- orthorhombic ZnSb (space group Pbca): PET-OMat-S+D3(BJ) (machine-learned potential) volume 24.0 Å^3/atom [experimental value: volume 24.41 Å³/atom (diffraction)]
- Zr<sub>2</sub>CN (space group P4/mmm), neutral nitrogen self-interstitial (N<sub>i</sub>), 32-atom cell: GGA-PBE greatest distance moved by any host atom 0.213 angstrom
- SrCaSn (space group Pnma): GGA-PBEsol volume 33.8 Å^3/atom [experimental value: volume 35.12 Å³/atom (diffraction)]
- Nb (space group Im-3m), (110) surface, 11.7 Å film: WC (remark: doubtful: it includes the strain energy of another functional's geometry) surface energy 2.31 J/m^2 [experimental value: Nb (Im-3m): mean surface energy 2.1 J/m² (high temperature, printed temperature unit doubtful)]
- MnFeCo2 (space group P4mm), (110) surface, 5.1 Å film: GGA-PBEsol maximum site-projected spin moment 3.562 μ_B
- ordered Ta<sub>0.5</sub>Nb<sub>0.5</sub>WMo(010) surface (space group Amm2), 4.5 Å film: GGA-PBEsol electronic DOS in a window of about ±0.2 eV centered on the Fermi energy 1.069 states/eV per atom
- ordered Mg<sub>0.5</sub>Zn<sub>1.5</sub>Sn<sub>0.5</sub>Si<sub>0.5</sub>O<sub>4</sub> (space group R3m): r2SCAN+D3(BJ)-ATM (remark: doubtful) hole conductivity effective mass (directional harmonic mean) 1.366 m₀
- TaHf<sub>2</sub>C<sub>3</sub> (space group P-3m1), neutral hafnium vacancy (VHf), 24-atom cell, from the pure elements: PET-MAD-S 1.6 (machine-learned potential) formation enthalpy 7.73 eV
- As4TeSe5, sheet: PET-OMAD-S (machine-learned potential) mixing enthalpy ΔH<sub>mix</sub> with respect to As<sub>2</sub>Se<sub>3</sub> and As<sub>2</sub>Te<sub>3</sub> in the same 2D structure 5.455 meV atom⁻¹
- MnTe (space group Cmcm), sulfur on the tellurium site (STe), 1 in 16: GGA-PBEsol length of lattice vector a 3.909 angstrom, unit-cell parameter b 7.178 angstrom, c lattice constant 5.972 angstrom, average distance from the dopant site to its 6 nearest neighbors 2.424 angstrom, change in cell volume per atom -1.236 %
- PtCs<sub>2</sub>H<sub>6</sub>(110) surface (space group Fm-3m), 12.5 Å film: GGA-PBEsol EA 1.47 eV
- WN, (10-10)-oriented film, about 8 Å thick, with Ga for the outermost W: GGA-PBEsol (remark: doubtful) workfunction 5.92 eV
- ZnSiO3 (space group C2/m), neutral Si vacancy, 30-atom cell: GGA-PBE (remark: doubtful) M<sub>tot</sub> per cell 4 μ_B
- K2S3 (space group Cmc21), (100) surface, 14.7 Å film: PBE0@PBE EA 2.68 eV
- ordered Cd<sub>0.25</sub>Zn<sub>0.75</sub>O (space group P3m1), neutral oxygen vacancy (VO) (site 3 of 8), 48-atom cell: HSE03 calculated widest DOS gap near the Fermi level E<sub>F</sub> 0.846 eV, calculated energy separation between the highest filled and lowest empty states 0.846 eV [experimental value: Cd0.25Zn0.75O (alloy, P63mc): band gap 2.46 eV (film, near-band-edge luminescence)]
- β-MnO<sub>2</sub>(100) surface (space group P4<sub>2</sub>/mnm), 4.5 Å film: GGA-PBE (remark: not the ground state) net magnetic moment μ 1.00 Bohr magnetons per atom
- YIn3, (111) film, about 10 Å thick, with Tl for the outermost In: GGA-PBEsol workfunction 3.94 eV
- Be2ZnF6 (space group C222): PBE+D3(BJ) CBM effective mass 0.75 m₀
- Co<sub>2</sub>Fe<sub>3</sub>(010) surface (space group Fmmm), 6.0 Å film: PET-OMat-S (machine-learned potential) surface energy 2.37 J/m^2
- ordered Ba<sub>0.5</sub>Sr<sub>0.5</sub>TiO<sub>3</sub> (space group Fm-3m): GGA-PBE (remark: doubtful: the cell and its end members may not have kept one structure) ΔE<sub>mix</sub> vs. I4/mcm SrTiO<sub>3</sub> and I4/mcm BaTiO<sub>3</sub> 7.837 meV atom⁻¹
- SnMnH<sub>3</sub> (space group Cmcm), 2D slab, 1 layer: PBE+D3(BJ) enthalpy of formation 0.22 eV/atom
- ordered ScCoSn<sub>0.5</sub>Si<sub>0.5</sub> (space group Fmm2): GGA-PBEsol electronic DOS in a window of about ±0.4 eV centered on the Fermi energy 0.889 states/eV per atom, maximum site-projected spin moment 0.000 μ_B
- PtHfS<sub>4</sub> (space group P2/m): optB86b-vdW calculated E<sub>g</sub> 0.65 eV
- PdPt<sub>3</sub>Si<sub>2</sub> (space group Amm2): GGA-PBEsol length of lattice vector a 7.168 angstrom, unit-cell parameter b 11.15 angstrom, c lattice constant 6.431 angstrom
- Al<sub>5</sub>GaN<sub>6</sub> (space group Cm), neutral gallium antisite on the aluminum site (GaAl) (site 1 of 5), 36-atom cell: PBE+D3(BJ) calculated widest DOS gap near the Fermi level E<sub>F</sub> 3.785 eV, calculated energy separation between the highest filled and lowest empty states 3.785 eV
- ordered ZnS<sub>0.5</sub>Se<sub>0.5</sub>(11-20) surface (space group P3m1), 5.8 Å film: PBE+D4 VBM depth below vacuum 6.06 eV
- NbTiGeSi<sub>3</sub> (space group C2): PET-OMAD-S (machine-learned potential) volume 14.5 Å^3/atom
- Ga<sub>2</sub>InAs<sub>3</sub> (space group Cmc2<sub>1</sub>): r2SCAN meta-GGA calculated E<sub>g</sub> 0.63 eV
- B<sub>3</sub>PSb<sub>2</sub> (space group P3m1), neutral phosphorus vacancy (VP), under +1% of biaxial strain in the (0001) plane ({111} on the underlying cubic axes), 54-atom cell: PBEsol+D3(BJ) (remark: doubtful: the moment doesn't fit the electron count, so bands are partly filled on this k-mesh) calculated energy separation between the highest filled and lowest empty states 0.000 eV
- TiS2 (space group P-3m1), sheet, 5 layers: GGA-PBE electronic DOS in a window of about ±0.2 eV centered on the Fermi energy 0.169 states/eV per atom
- SnPbTe<sub>2</sub> (space group R-3m): SevenNet-l3i5 (machine-learned potential) enthalpy of formation -0.36 eV/atom
- CoPd (space group R-3m): GGA-PBE length of lattice vector a 2.683 angstrom, c lattice constant 12.87 angstrom